Compound, Space group, Case, Theory, Remark, Result, experiment
cubic perovskite barium lithium fluoride, -, -, the Bethe-Salpeter equation (on r2SCAN's bands), -, lowest singlet exciton binding energy from the Bethe–Salpeter equation 1.050 eV; energy separation from S1 to the first bright excitonic state 636 meV; exciton singlet–triplet splitting 46.7 meV, -
tetragonal AlAuBr4, "P-42c, No. 112", -, r2SCAN meta-GGA, -, ρ 4.56 g/cc; E_compound − E_competing phases 62 meV per atom; cohesion energy 2.89 eV/atom, -
orthorhombic KLuMgCN2F4, "Pnma, No. 62", -, "HSE06, on the structure from r2SCAN, of the electrons alone, at long wavelengths", -, Δn (HSE06) 0.249; HSE06 refractive index 1.548, -
AgBiTi2O6, R3, -, HSE06 hybrid DFT, -, V/N 11.9 Å³ per atom, -
monoclinic SmNbO4 (samarium orthoniobate), "C2/c, No. 15", -, r2SCAN meta-GGA, -, static εr 20.0, "static permittivity 17.3 (polycrystal, 95.6% dense, Hakki-Coleman microwave resonator)"
ZrMoB2, Amm2, -, r2SCAN meta-GGA, -, V/N 11.7 Å³ per atom, -
PaTc2, I41/amd, -, "PET-OMat, Reuss's bound at 300 K (on a structure that the potential relaxed and DFT didn't)", -, MLIP-predicted bulk modulus (Reuss average) at 300 K 187 GPa, -
cubic La3CaSb4, "Pm-3m, No. 221", -, r2SCAN meta-GGA, -, formation energy per atom -1.35 eV/atom, -
hexagonal Ga3Pd2Y, "P6/mmm, No. 191", -, DFT-LDA, -, ρ 8.59 g/cc; electronic DOS g(EF) 0.33 per eV per atom, -
Ba2LaSbO6, R-3, -, r2SCAN meta-GGA, -, static εr 22.3, "static permittivity 15.8 (polycrystal, resonant modes of a filled microwave cavity)"
monoclinic La2O2(SO4) (lanthanum oxysulphate), "C2/c, No. 15", -, r2SCAN meta-GGA, -, ρ 5.44 g/cc; E_compound − E_competing phases -121 meV per atom; cohesion energy 6.05 eV/atom, density 5.58 g/cm³ (X-ray density)
orthorhombic Sr3SiO, "Imma, No. 74", -, HSE06 hybrid DFT, -, "calculated smallest direct band-gap energy Eg,dir 0.61 eV", "Sr3SiO (Pnma): optical gap 0.84 eV (from a Tauc plot for a direct gap, at room temperature, by diffuse reflectance, on a pressed powder)"
hexagonal GaCsSiO4, "P63, No. 173", -, HSE06 hybrid DFT, -, magnetization M 0.00 Bohr magnetons per atom, -
hexagonal SrLi4Sb2, "P63/mmc, No. 194", "temperature: 600, bands: hse06, doping: 20", "Boltzmann transport with scattering in proportion to the density of states (r2SCAN's bands fitted to HSE06's, with spin-orbit coupling)", -, "S (n-type, 10²⁰ cm⁻³, 600 K, τ ∝ 1/DOS) -221 uV/K; thermoelectric power for 10²⁰ holes/cm³ at 600 K in the DOS scattering model 60 uV/K", -
tetragonal TlS (thallium monosulfide), "I4/mcm, No. 140", -, DFT (PBE), -, ρ 7.04 g/cc; E_compound − E_competing phases 53 meV per atom; cohesion energy 2.74 eV/atom, density 7.61 g/cm³ (tetragonal)
RbK2P, Fm-3m, -, r2SCAN+rVV10, -, formation energy per atom -0.34 eV/atom, -
hexagonal ordered In0.5Ga0.5Te, "P63mc, No. 186", -, "derived from a calculation of effective masses (r2SCAN on HSE06+D3's structure, without spin-orbit coupling)", -, electron–hole directional contrast (r2SCAN) 9.3, -
Na3As, P63/mmc, -, r2SCAN+rVV10, -, ρ 2.45 g/cc; E_compound − E_competing phases -240 meV per atom; cohesion energy 2.16 eV/atom, density 2.328 g/cm³ (hexagonal)
Rb2KInF6, I4/m, -, r2SCAN meta-GGA, -, V/N 18.7 Å³ per atom, "volume 18.76 Å³/atom (270 K, diffraction)"
rhombohedral Ag2MoO6Te, "R3, No. 146", -, HSE06 hybrid DFT, -, "calculated smallest direct band-gap energy Eg,dir 3.40 eV; calculated band gap including spin-orbit coupling 3.17 eV", -
AlF3, I4132, -, r2SCAN+rVV10, -, static εr 2.8, AlF3 (R-3c): static permittivity 6
hexagonal Ga2La2Br, "P63/mmc, No. 194", -, r2SCAN meta-GGA, -, lowest principal value of ρe-ph at 300 K from the r2SCAN functional 37.55 micro-ohm cm, -
monoclinic AsTeI, "C2/m, No. 12", -, r2SCAN+rVV10, -, V/N 32.0 Å³ per atom, -
orthorhombic SrBr2O4, "Fddd, No. 70", "gap: HSE06, wavelength: 589, thickness: 500", "r2SCAN with independent particles and HSE06's gap, where absorption reaches 1 per μm", "by direct transitions alone, 0.38 eV above the indirect gap", photon energy at α = 1 × 10⁴ cm⁻¹ 3.66 eV, -
rhombohedral CaSnB2O6, "R-3, No. 148", -, "r2SCAN, of the electrons alone", -, optical birefringence 0.120; refractive index 1.760, "size of the birefringence 0.118 (nordenskioldine), refractive index 1.66 (at 589 nm, along c, mineral optical data)"
orthorhombic CuYS2, "Pnma, No. 62", -, r2SCAN meta-GGA, -, CBM effective mass 0.93 m0, -
tetragonal SnHgLi2Te4, "I-4, No. 82", "temperature: 300, carriers: electrons, doping: 19", r2SCAN's bands with HSE06's correction to the gap (with spin-orbit coupling), -, calculated band gap including spin-orbit coupling 1.49 eV, -
monoclinic Sc4CI5, "C2/m, No. 12", -, r2SCAN meta-GGA, -, "optical transmission window width above the lowest-energy plasmon 0.00 eV; width of the photon-energy range with indefinite permittivity 0.26 eV; C*ab 3; L* colour parameter 50; a* value 0.00; b* color value (+ yellow, − blue) -3", -
cubic AgSr, "Pm-3m, No. 221", -, DFT (PBE), -, magnetization M 0.00 Bohr magnetons per atom, -
orthorhombic W2Tl2O7, "Amm2, No. 38", -, "r2SCAN, of the electrons alone, at long wavelengths", -, optical birefringence 0.089; refractive index 2.320, -
cubic RhNaH3, "Pm-3m, No. 221", -, DFT (PBEsol), -, electrical resistivity at 300 K 1.5 micro-ohm cm, -
TaSbO4, Pna21, -, DD-r2SCANH with spin-orbit coupling, -, lowest direct band-to-band transition energy minus band gap in DD-r2SCANH 0.00 eV, -